DFT results

* GeSi₃C₆ in Cm: GFN1-xTB (tight binding) (remark: doubtful: it relaxed to a cell whose proportions differ from the given one's by over 8%; without LO-TO splitting) highest optical phonon frequency at Γ 1110 1/cm
* ZrSn₂S₃Se₃ in P3m1, (0001) plane strained biaxially by +1%: HSE06+D3(BJ) (remark: without LO-TO splitting) highest optical phonon frequency at Γ 340 1/cm
* MgBeC₄ in Cmmm: r²SCAN (remark: without LO-TO splitting) highest optical phonon frequency at Γ 2013 1/cm
* InGa₃P₂As₂ in Pm, using the InGa₃P₂Sb₂ cell parameters: GGA-PBEsol (remark: without LO-TO splitting) highest optical phonon frequency at Γ 295 1/cm
* Rb₄ClBr₃ in Pm3̄m: PET-MAD-S 1.6+D3(BJ) (machine-learned potential) (remark: without LO-TO splitting) highest optical phonon frequency at Γ 107 1/cm
* HgCd₄SSe₄ in R3m: HSE (remark: without LO-TO splitting) highest optical phonon frequency at Γ 275 1/cm
* Mg₂RuCd in Imm2: GGA-PBEsol (remark: without LO-TO splitting) highest optical phonon frequency at Γ 307 1/cm
* Mg3MoP4 in Pmn21: r²SCAN (remark: without LO-TO splitting) highest optical phonon frequency at Γ 427 1/cm
* NaSrInF₆ in P312, using the NaSrGaF₆ cell parameters: HSE (remark: without LO-TO splitting) highest optical phonon frequency at Γ 532 1/cm
* Ga₃Al₂N₂Sb₃ in R3m: SevenNet-l3i5 (machine-learned potential) (remark: without LO-TO splitting) highest optical phonon frequency at Γ 533 1/cm
* LiRuF₆ in P312: GAM (remark: without LO-TO splitting) highest optical phonon frequency at Γ 594 1/cm
* CdO in Fm3̄m, (110) plane strained biaxially by -2.25%: GGA-PBEsol (remark: without LO-TO splitting) highest optical phonon frequency at Γ 316 1/cm; vs measured: unstrained CdO (rocksalt, Fm-3m): highest zone-centre phonon 262 cm⁻¹ (infrared measurements)